Simulation summary

DFT-r2SCAN run on Mn2Zr3S8 (No. 12) finished: volume per atom = 21.7 Å³/atom
SevenNet-0 (machine-learned potential) run on GdSbO4 (P2/c) finished: volume per atom = 13.4 Å³/atom
DFT-PBEsol run on PtNi2Cu3 (No. 166) finished: volume per atom = 11.7 Å³/atom
PET-OMat-S (machine-learned potential) run on ZrNiGa (No. 189) finished: volume per atom = 15.8 Å³/atom
DFT-r2SCAN run on LiCaGaN2 (P21/c) finished: volume per atom = 11.7 Å³/atom
DFT-HSE06 run on TaVSi2As2 (No. 99) finished: volume per atom = 15.0 Å³/atom
r²SCAN+rVV10 run on Ta2Co (No. 140) finished: volume per atom = 15.2 Å³/atom; vs measured: volume = 15.49 Å³/atom (diffraction)
DFT-r2SCAN run on Y6BiSe5 (No. 12) finished: volume per atom = 25.2 Å³/atom